* Nb7 Pb1 Zr2 (space group P4/mmm): r²SCAN calculated band gap 0.00 eV
* Bi2 O5 Te1 (space group C2): r²SCAN+rVV10 lowest optical vibration at Γ -19 cm⁻¹, highest vibration at Γ, with the longitudinal shift 766 cm⁻¹
* Lu3 Na1 O12 Rb4 Ta2 (space group P2): r²SCANh calculated band gap 5.01 eV
* Bi1 Hf1 O8 Ti2 (space group P-42m): r²SCAN formation energy -2.77 eV per atom
* Be1 Cu2 Sn1 Te4 (space group I-4): r²SCAN+rVV10 lattice thermal conductivity in its best direction at 300 K by the Boltzmann equation in r2SCAN 9.84 W/(m K)
* Cu1 In1 S4 Zn2 (space group I-4), carriers: holes: HSE06 least vertical distance from the holes' band to the next, near its edge, in HSE06 0.01 eV
* BiGa2O4 (space group I41/amd), (001) surface: r²SCAN ionization energy 2.87 eV
* hafnon (HfSiO4), temperature: 300: Boltzmann equation in PET-MAD, on a structure that the potential relaxed and DFT didn't mean lattice thermal conductivity at 300 K by the Boltzmann equation in a learned potential 21.54 W/(m K), lattice thermal conductivity in its best direction at 300 K by the Boltzmann equation in a learned potential 26.93 W/(m K), lattice thermal conductivity in its worst direction at 300 K by the Boltzmann equation in a learned potential 18.84 W/(m K), ratio of the best direction's lattice thermal conductivity to the worst's at 300 K by the Boltzmann equation in a learned potential 1.43, mean lattice thermal conductivity with one isotope of each element at 300 K by the Boltzmann equation in a learned potential 21.70 W/(m K), mean width of the phonons, as a share of their frequency, at 300 K by the Boltzmann equation in a learned potential 0.95 %; vs experiment: thermal conductivity = 13.3 W/(m K) (polycrystal, 97.6% dense, 303 K, laser flash and hot disk)
* Nb2 Te1 Ti2 (space group P4/nmm): r²SCAN+rVV10 density 6.88 g/cm³, cohesive energy 5.45 eV/atom, states at Fermi level 0.873 per eV per atom
* H1 Tc2 W1(013) surface (space group Immm): r²SCAN+rVV10 surface energy 2.71 J/m²
* Hg2 O16 S1 Sm2 W3 (space group P1): r²SCAN+rVV10 density 6.91 g/cm³
* Al1 Cu1 Li2 Si2 (space group P-4m2): r²SCAN bulk modulus 67 GPa